{"compound": "GaAl5Sb6", "space_group": "Pmm2", "method": "PBE+D3", "theoretical band gap [eV]": 1.0}
{"compound": "monoclinic Cu5NiSn2", "space_group": "Pm", "system": "-0.8% uniaxial strain along [001]", "method": "GGA-PBE", "theoretical band gap [eV]": 0.0}
{"compound": "rhombohedral Cu6InAuS4", "space_group": "R-3", "method": "r²SCAN", "theoretical band gap [eV]": 0.0}
{"compound": "tetragonal RbCdClI2", "space_group": "P4/mmm", "system": "at 4 GPa", "method": "GGA-PBE", "theoretical band gap [eV]": 0.3}
{"compound": "Ge3S2Te3Se", "system": "freestanding sheet", "method": "rSCAN", "theoretical band gap [eV]": 0.0}
{"compound": "Cu2SeTe", "system": "freestanding sheet", "method": "GGA-PBE", "theoretical band gap [eV]": 0.0}
{"compound": "Ge", "method": "MS2", "theoretical band gap [eV]": 0.5}
{"compound": "BN", "space_group": "P-6m2", "system": "+3% biaxial strain in the (0001) plane", "method": "r2SCAN+rVV10", "theoretical band gap [eV]": 4.7, "experiment": "unstrained BN (P-6m2): optical gap = 6.04 eV (deep-UV cryogenic micro-photoluminescence of the exciton)"}